First-principles data

rhombohedral Au2 Pd1 Zn2 (R-3m), (0001)-plane biaxial strain: -0.5%; MACE-MPA-0 (machine-learned potential) (remark: without LO-TO splitting); highest phonon wavenumber at q = 0 (without LO–TO splitting): 159 cm⁻¹
monoclinic Au2 Cd1 Ge1 S2 Se2 (C2); PBEsol (remark: without LO-TO splitting); highest phonon wavenumber at q = 0 (without LO–TO splitting): 356 cm⁻¹
rock salt InAs (Fm-3m), (001)-plane biaxial strain: -2%; PBEsol (remark: without LO-TO splitting); highest phonon wavenumber at q = 0 (without LO–TO splitting): 151 cm⁻¹ [measured: unstrained InAs (zinc blende, F-43m): highest zone-centre phonon 218.7 cm⁻¹ (300 K, micro-Raman backscattering)]
monoclinic Al3 In1 P2 Sb2 (Cm), under +1.5% shear between [010] and [001]; HSE06 (remark: without LO-TO splitting); highest phonon wavenumber at q = 0 (without LO–TO splitting): 395 cm⁻¹
monoclinic Al1 Bi1 O3 (C2/m), (001) plane strained biaxially by +2%, remaining dimensions unchanged; HSE06 (remark: without LO-TO splitting); highest phonon wavenumber at q = 0 (without LO–TO splitting): 646 cm⁻¹
trigonal Al1 B1 Ga2 P4 (P3m1), (10-10)-plane biaxial strain: +1.5%; PET-MAD-S 1.6 (machine-learned potential) (remark: without LO-TO splitting); highest phonon wavenumber at q = 0 (without LO–TO splitting): 674 cm⁻¹
BaAg2SnS2Se2 (C2); PBEsol (remark: without LO-TO splitting); highest phonon wavenumber at q = 0 (without LO–TO splitting): 332 cm⁻¹
monoclinic Ag4 Cs1 K1 Rb2 S4 (C2/m); HISS (remark: without LO-TO splitting); highest phonon wavenumber at q = 0 (without LO–TO splitting): 278 cm⁻¹
rhombohedral C7 Si4 Ti3 (R3m), (10-10)-plane biaxial strain: +2%; PBEsol (remark: without LO-TO splitting); highest phonon wavenumber at q = 0 (without LO–TO splitting): 813 cm⁻¹
YLuHgO2 (I4mm), on the lattice of YLuAgO2; PBEsol (remark: without LO-TO splitting); highest phonon wavenumber at q = 0 (without LO–TO splitting): 538 cm⁻¹
rhombohedral S1 Se2 Sn5 Te2 (R3m), fixed Ge5SSe2Te2 cell; PET-OMAD-S (machine-learned potential) (remark: without LO-TO splitting); highest phonon wavenumber at q = 0 (without LO–TO splitting): 235 cm⁻¹
orthorhombic H1 K1 O2 Si1 (Cmcm); r2SCAN (remark: without LO-TO splitting); highest phonon wavenumber at q = 0 (without LO–TO splitting): 2177 cm⁻¹